Calculated properties

- PtPd (space group P-6m2, no. 187): DFT (LDA) volume 14.5 Å³ per atom
- gamma-CuI (space group F-43m, no. 216): PET-MAD-S 1.6 (machine-learned potential) volume 27.2 Å³ per atom [experimental value: volume = 29.08 Å³/atom (diffraction)]
- BeAg2SnTe3Se (space group P1, no. 1): DFT-PBEsol volume 27.9 Å³ per atom
- TlRhF6 (space group R-3): DFT-r2SCAN volume 13.5 Å³ per atom
- A15 V3Ir (space group Pm-3n, no. 223): r²SCAN+SOC volume 13.4 Å³ per atom [experimental value: volume = 13.70 Å³/atom (diffraction)]
- K2AuLiS2 (space group C2/m, no. 12): SevenNet-l3i5 (machine-learned potential) volume 30.3 Å³ per atom
- In8PAs5Sb2 (space group R3m): GFN1-xTB (tight binding) volume 29.4 Å³ per atom
- Sn4CGe3 (space group Amm2, no. 38): PET-OMAD-S (machine-learned potential) volume 25.0 Å³ per atom
- Zn3Ag (space group P-6m2, no. 187): DFT-r2SCAN volume 15.0 Å³ per atom
- AlBAs2 (space group R3m, no. 160): DFT-r2SCAN volume 18.3 Å³ per atom
- MgBePb2P2As2 (space group P1): DFT-PBEsol volume 24.4 Å³ per atom
- MnAlSn (space group Pnma), -1.6% biaxial strain in the (001) plane: DFT-PBEsol volume 15.0 Å³ per atom